Simulation summary

compound	symmetry	case	method	remark	calculated band gap [eV]	observed
antifluorite dimagnesium silicide	-	-	HSE	-	0.60	band gap = 0.77 eV (antifluorite, 0 K, indirect)
ZrNi4Au	F-43m	-	DFT-LDA	-	0.00	-
cubic Sr3SbBr3	Pm-3m, #221	-	TASK	-	2.85	-
BiSeBr	P21/m	+2.25% shear strain between [010] and [100]	r2SCAN+D3(BJ)	-	1.59	unstrained BiSeBr (Pnma): optical gap = 1.54 eV (light polarised E perpendicular to c)
cubic TaPtAl	F-43m, #216	-3.6% strain along [110], no Poisson relaxation	GGA-PBEsol	-	0.20	-
Ta5TiCN5	P3m1	-	PBEsol+DMFT	-	0.00	-
rhombohedral Sr2Ca	R-3m, #166	-	r²SCAN	-	0.00	-
monoclinic MgSbO2F	P21/m, #11	-2% [001] uniaxial strain	vdW-DF	-	3.63	-
orthorhombic In3Ga2P3As2	Imm2, #44	-	HISS	-	1.64	-
clausthalite (lead monoselenide)	-	(110) in-plane biaxial strain of +2.4%, no out-of-plane cell relaxation	HSE	-	0.83	unstrained PbSe (Fm-3m): band gap = 0.27 eV (approximate)
wurtzite indium monoantimonide	-	ε_biax = -1.5% in the (0001) plane	B3PW91	doubtful: the run may have ended in a false, metastable or unconverged electronic or spin state	0.00	unstrained InSb (sphalerite, F-43m): band gap = 0.17 eV (300 K, direct)
cubic NaLaRuH6	F-43m, #216	strained +4.5% in shear between [001] and [110]	DFT-LDA	-	2.13	-
monoclinic Pb4Cd2Se3S3	C2, #5	-	GGA-PBEsol	doubtful: it relaxed to a cell whose proportions differ from the given one's by over 8%	0.27	-
tetragonal Al2B3N5	I-4m2, #119	2 GPa	r²SCAN	-	3.09	-
tetragonal Si3CGe2	I-4m2, #119	-3.6% [110] uniaxial strain	r2SCAN+rVV10	-	0.00	-
monoclinic Cd4Zn2SeS3Te2	C2, #5	-	GW (G0W0 from PBEsol)	-	1.14	-
tetragonal Ba2ZrHfO6	P4/mmm, #123	-	HSE	-	4.85	-
MgZrRhAl	F-43m	-	TASK	-	1.00	-
Ca6Mg2N	Fm-3m	-	HSE	-	0.00	-
tetragonal Ca3PtO4	I4/mmm, #139	-	MVS	-	2.65	-
In4B3Sb3As4	R3m	-	MS1	-	0.00	-
rhombohedral TaZrCrMo3	R3m, #160	in the unit cell of HfZrCrMo3	MS-PBEl	-	0.00	-
tetragonal MnFe2Ni	P4/mmm, #123	2.5 GPa	HSEsol	-	0.00	-
rocksalt bismuth monoselenide	-	-	HSE	-	0.00	-
monoclinic ordered MoS1.5Se0.5	Pm, #6	-	HSE06+D3(BJ)	-	1.18	MoS1.5Se0.5 (alloy, P63/mmc): optical gap = 1.79 eV (1 layer, photoluminescence)
tetragonal Hf3Pt3Ge2C	I-4m2, #119	in the unit cell of Ti3Pt3Ge2C	rev-vdW-DF2	-	0.34	-
B2NP	P-4m2	-	B3LYP	-	2.18	-
triclinic In2GaAsPSb	P1, #1	-	r²SCAN	doubtful: the gap is so narrow that the bands may be crossed or inverted	0.14	-
monoclinic Cs4Pt2S2TeSe	Cm, #8	-	AK13	-	1.67	-
rhombohedral VMo2CrO6	R3, #146	6 GPa	HSE	-	0.00	-
rhombohedral ZnSiS3	R-3, #148	-	HSE	-	3.00	-
trigonal Cd2Ga2S5	P-3m1, #164	-	HSE06+D3	-	1.45	-